First-principles data

Q: What does GGA-PBE give for rhombohedral Sn$_{2}$SeTe in R$\bar{3}$m, no. 166?
A: The lowest zone-centre optic mode frequency (negative when imaginary) is -44.84 cm^-1.

Q: What does SevenNet-l3i5 (machine-learned potential) give for rhombohedral HfNbCN in R3m, no. 160?
A: The average volume per atom is 12 Å3/atom.

Q: What does SevenNet-l3i5 (machine-learned potential) give for Zn6SeSTe4 in P3?
A: The Hill shear modulus is 18.82 GPa, the Hill Young's modulus E$_{H}$ is 49.98 GPa, the elastic constant C$_{11}$ is 73.20 GPa, the elastic constant C$_{12}$ is 39.43 GPa, the elastic constant C$_{13}$ is 28.90 GPa and the elastic constant C$_{33}$ is 96.11 GPa.

Task: estimate the PET-MAD-S 1.6 (machine-learned potential) result for a 2D sheet of Hf$_{3}$ZrSe$_{8}$ (+3% uniaxial strain along a shortest lattice vector).
Answer: elastic strain energy 6.799 meV per atom and σ$_{2D}$ (uniaxial, tensile positive) 1.752 N/m

When unstrained LaAlSi (body-centered tetragonal, LaPtGe-type, I41md) is measured, a = 4.308, c = 14.662 Å (powder x-ray diffraction).
Q: What does GGA-PBE give for tetragonal LaAlSi in I4$_{1}$md, no. 109 (+2% biaxial strain in the (001) plane)?
A: The lattice constant a is 4.411 Å, the c-axis lattice parameter is 14.53 Å, the D$_{calc}$ is 4.559 g/cm³, the mean nearest-neighbor separation is 2.714 Å, the shortest bond length from Al to its first coordination sphere is 2.445 Å and the maximum first-shell Al–neighbour separation r$_{max}$ is 2.504 Å.

Task: estimate the PBE+U result for K4Na2Mn2O7 in P21/c.
Answer: total magnetic moment per atom 0.0 μB per atom

Task: estimate the MEAM (force field) result for rhombohedral NiCu$_{3}$ in R$\bar{3}$m, no. 166 (+1% biaxial strain in the (0001) plane).
Answer: elastic strain energy 2.121 meV per atom and average in-plane stress (tensile positive) 2.847 GPa

In experiments on Fe (Fm-3m), the volume is 11.89 Å³/atom (diffraction).
Q: What does PET-OMat-S (machine-learned potential) give for fcc Fe in Fm-3m (remark: not the ground state)?
A: The average volume per atom is 10 Å3/atom.

Q: What does r²SCAN give for cubic K$_{2}$SeBr$_{6}$ in Fm$\bar{3}$m, no. 225 (+1% uniaxial strain along [110], other dimensions held)?
A: The elastic strain energy is 0.190 meV per atom and the uniaxial stress (tension positive) is 0.252 GPa.

In experiments on Ga4As3P (alloy, F-43m), the band gap is 1.72 eV (film, photoluminescence).
Task: estimate the GW (G0W0 from PBE) result for monoclinic Ga$_{4}$As$_{3}$P in Cm, no. 8.
Answer: calculated electronic band gap 1.5 eV

Q: What does PBE+D3(BJ) give for hexagonal TiReS$_{2}$Te$_{2}$ in P$\bar{6}$m2, no. 187 (on the lattice of TaReS2Te2)?
A: The mean nearest-neighbor separation is 2.576 Å and the average of the 6 shortest interatomic distances from the Ti site is 2.742 Å.

Task: estimate the GGA-PBEsol result for cubic WO$_{3}$ in Pm$\bar{3}$m, no. 221 (+1.2% uniaxial strain along [111]).
Answer: lowest zone-centre optic mode frequency (negative when imaginary) -264.5 cm^-1